When RhCu2 [I4/mmm] is calculated with DFT (PBEsol), the mean atomic volume is 12.2 Å3/atom. When Li3WF6 [Fm-3m] is calculated with PET-MAD-S 1.6 (machine-learned potential), the mean atomic volume is 12.1 Å3/atom. We ran PET-MAD-S 1.6 (machine-learned potential) on Ti5Al2C3 MAX phase and found that its mean atomic volume is 13.2 Å3/atom. When ZrTaTi2Si4 [Cmmm] (+1% uniaxial strain parallel to [100]) is calculated with DFT (PBEsol), the mean atomic volume is 15.4 Å3/atom. We ran PET-OMat-S (machine-learned potential) on AuLi5Cl6 [R3] (+2.4% uniaxial strain parallel to [0001]) and found that its mean atomic volume is 22.0 Å3/atom. When KZnCO3F [P-6m2] is calculated with SevenNet-l3i5 (machine-learned potential), the mean atomic volume is 13.1 Å3/atom. Experiment gives KZnCO3F (P-6c2) a volume of 13.02 Å³/atom (293 K, diffraction). When alpha-cristobalite SiO2 [P41212] is calculated with r2SCAN meta-GGA, the mean atomic volume is 14.4 Å3/atom. Experimentally, it has a volume of 14.27 Å³/atom (296 K, diffraction). When InS [Fm-3m] is calculated with r2SCAN+D3(BJ)-ATM+SOC, the mean atomic volume is 22.1 Å3/atom. As measured, InS (Pnnm) has a volume of 23.29 Å³/atom (diffraction).